First-principles data

Within PET-OMAD-S (machine-learned potential), tetragonal Nb3TiCN3 in P4mm is found to have a volume of 10.4 Å³/atom. monoclinic Y2CuAl3 in Cm was studied in DFT-HSE06, where its volume equals 20.4 Å³/atom. trigonal Ga2AlSb3 in P31m was studied in DFT-PBEsol, where its volume equals 28.7 Å³/atom. Within DFT-HSE06, Zn3PtSn8 in Pm-3m is found to have a volume of 24.5 Å³/atom. rhombohedral HfTeF2 in R3m was studied in DFT-HSE06, where its volume equals 16.3 Å³/atom. Within PET-MAD-S 1.6 (machine-learned potential), tetragonal Hf2GaBi3 in P-4m2 (-4.5% (001) biaxial strain) is found to have a volume of 22.8 Å³/atom. tetragonal Sn3GeO8 in P-4m2 was studied in DFT-PBEsol, where its volume equals 13.0 Å³/atom. Within r2SCAN-L, cubic Pt2AgSn in Fm-3m is found to have a volume of 17.3 Å³/atom. FeIr7 in Fm-3m (at 5 GPa) was studied in BEEF-vdW (remark: not the ground state), where its volume equals 14.2 Å³/atom. Within PET-OMat-S (machine-learned potential), monoclinic GaAl3N4 in C2/m (-1% (001) biaxial strain) is found to have a volume of 8.6 Å³/atom. Within SOGGA11, rhombohedral BaPdSi2 in R-3m is found to have a volume of 23.3 Å³/atom. Within DFT-HSE06, V2Al3 in C2/m is found to have a volume of 14.2 Å³/atom. Within DFT-PBEsol, tetragonal CuTlGeS4 in I-4 is found to have a volume of 22.4 Å³/atom. Within PET-MAD-S 1.6 (machine-learned potential), tetragonal CdSe in P42/mnm is found to have a volume of 30.3 Å³/atom. Measurements on CdSe (P63mc) find a volume of 28.05 Å³/atom (diffraction). orthorhombic KNaO in Cmce was studied in DFT-PBEsol, where its volume equals 19.7 Å³/atom. Within DFT-r2SCAN, cubic RhAl in P213 is found to have a volume of 13.7 Å³/atom. Within rev-vdW-DF2, RuPt in Pm-3m is found to have a volume of 15.0 Å³/atom. Within DFT-r2SCAN, orthorhombic WPt in Pmma is found to have a volume of 15.2 Å³/atom. Within PBEsol0+SOC, monoclinic PbSn2ZnSeS3 in Cm is found to have a volume of 24.9 Å³/atom. Within DFT-r2SCAN, tetragonal LaPdGa2Si in I4mm is found to have a volume of 19.4 Å³/atom. Within PET-OMat-S (machine-learned potential), tetragonal MnSb2 in I4/mcm is found to have a volume of 20.7 Å³/atom. Li3AgBr3I in Cm was studied in optB88-vdW, where its volume equals 28.0 Å³/atom. rhombohedral CaLaTi2O6 in R32 was studied in DFT-PBEsol, where its volume equals 11.6 Å³/atom. Within PET-OMat-S+D3(BJ) (machine-learned potential), ceria (CeO2) in Fm-3m (+0.75% strain applied along the [001] axis) is found to have a volume of 13.4 Å³/atom. As measured, unstrained CeO2 (Fm-3m) has a volume of 13.18 Å³/atom (298 K, diffraction).